Computed values

At the DFT (LDA) level, Li1 Na1 Te1 in P4/nmm, #129 shows a volume of 23.3 A^3/atom. Experimentally, Li1 Na1 Te1 (Pnma) has a volume of 25.07 Å³/atom (diffraction).

At the SevenNet-l3i5 (machine-learned potential) level, Cs1 O6 Se1 Te1 in Imma, #74 shows a Voigt–Reuss–Hill shear modulus of 69.39 GPa and a Young's modulus E in the Hill approximation of 169.5 GPa.

According to DFT-PBE, CuInSe2 in P-4m2 (+1% uniaxial strain along [001]) has a volume of 25.5 A^3/atom. Experimentally, unstrained CuInSe2 (I-42d) has a volume of 24.26 Å³/atom (diffraction).

According to DFT-PBE, In2 Ir1 Li1 in Fm-3m, #225 has a bulk modulus K of 103 GPa.

At the rev-vdW-DF2 level, BN (boron nitride) in Fmm2, #42 (under uniaxial strain of -3% in the [010] direction) shows an a-axis lattice constant of 2.515 Å, a b-axis length of 6.399 Å, a c lattice constant of 4.346 Å, a D_calc of 2.357 g/cm^3, an average distance from each atom to its closest neighbor of 1.450 Å and a distance from nitrogen to the closest atom in its first coordination shell of 1.450 Å. When unstrained BN (hexagonal B12) is measured, the density is 2.25 g/cm³ (X-ray density).

According to PBE+U, Al2 F1 Mn1 O4 in P3_2, #145 has a magnetization M of 0.50 Bohr magnetons per atom.

At the RPBE level, HfWVC3 in P-3m1 (P-3m1 order with 0% unlike pairs) (remark: doubtful: it includes the strain energy of another functional's geometry) shows a formation energy per atom of -0.40 eV/atom.

At the SCAN level, Al2 B1 P3 in P3m1, #156 shows a volume of 17.5 A^3/atom.

At the rev-vdW-DF2 level, GeSiCSn in Pm shows a density of states N(E) averaged over approximately E_F ± 0.2 eV of 0.306 states/eV per atom.

According to DFT-PBEsol, ordered TiSi0.75Ge0.25 in P2/m, #10 (-1.2% isotropic strain within the (001) plane) has a density of states N(E) averaged over approximately E_F ± 0.2 eV of 0.537 states/eV per atom, a strain energy of 3.141 meV per atom and an avg. in-plane stress (+ = tension) of -2.267 GPa.

At the DFT-PBEsol level, C2 Sn1 Ti1 in R-3m, #166 (at p = 1.5 GPa) shows a relative volume change of -0.699 %.

At the DFT-PBEsol level, Ni1 Pt1 in P-6m2, #187 shows an orientationally averaged ρλ figure of merit of 5.534 10⁻¹⁶ Ω m², a ρλ figure of merit for basal-plane transport of 5.293 10⁻¹⁶ Ω m² and a bulk resistivity × MFP, c direction of 6.089 10⁻¹⁶ Ω m².

At the optB88-vdW level, Cd4 S2 Se1 Te1 in P4mm, #99 shows a volume of 25.3 A^3/atom.

At the DFT (LDA) level, Cu1 Ga1 N2 Rb1 in P-4m2, #115 shows a volume of 16.7 A^3/atom.

According to DFT (LDA), CaF2-type cobalt disilicide has a second-order elastic constant C44 of 96.75 GPa. Measurements on CoSi2 (Fm-3m) find a C44 of 84 GPa (single crystal, 298 K, ultrasonic).

According to DFT-PBEsol, Ge2 Nb1 Si6 Ti2 Zr1 in C2, #5 has a formation energy per atom of -0.61 eV/atom.

At the MACE-MPA-0 (machine-learned potential) level, cubic strontium hafnate shows a longitudinal wave velocity of the polycrystalline aggregate of 6.344 km/s, a v_t (polycrystal) of 3.670 km/s and a θ_D from elastic constants of 500.8 K. Experimentally, SrHfO3 (orthorhombic perovskite, Pnma) has a longitudinal speed of sound of 6118 m/s (ceramic, 298 K, 91% dense, ultrasonic pulse-echo), a transverse speed of sound of 3531 m/s (ceramic, 298 K, 91% dense, ultrasonic pulse-echo) and a Debye temperature of 490 K (ceramic, from elastic constants, 91% dense, ultrasonic pulse-echo).

According to PET-MAD-S 1.6 (machine-learned potential), H1 La1 O2 in P2_1/m, #11 (-3% isotropic strain within the (001) plane) has a strain energy of 10.30 meV per atom and an avg. in-plane stress (+ = tension) of -4.252 GPa.

According to DFT-PBEsol, ordered Sb2Se0.5S2.5 in P2_1/m, #11 (remark: without LO-TO splitting) has a highest Γ-point phonon frequency of 317 cm-1.

According to PET-OMAD-S (machine-learned potential), Ag1 Al3 Ni1 in P3m1, #156 has a volume of 15.4 A^3/atom.

According to DFT-r2SCAN, C1 Ge1 Ta2 in Immm, #71 has a density of states N(E) averaged over approximately E_F ± 0.2 eV of 0.245 states/eV per atom and a mean Fermi velocity ⟨v_F⟩ of 5.426 10⁵ m/s.

At the DFT-PBE level, ordered Mg0.6Zn0.4O in C2/m, #12 (-1.6% isotropic strain within the (001) plane) shows a strain energy of 5.023 meV per atom and an avg. in-plane stress (+ = tension) of -5.047 GPa.

At the SevenNet-l3i5 (machine-learned potential) level, LiF (lithium fluoride) (at p = 6 GPa) shows a volume of 7.8 A^3/atom. As measured, LiF (Fm-3m) at ambient pressure has a volume of 8.17 Å³/atom (diffraction).

At the PBE+D3(BJ) level, Bi1 Sb3 Se4 Te2 in Pm, #6 ((001) plane strained biaxially by +2.4%, remaining dimensions unchanged) shows a strain energy of 9.567 meV per atom and an avg. in-plane stress (+ = tension) of 2.287 GPa.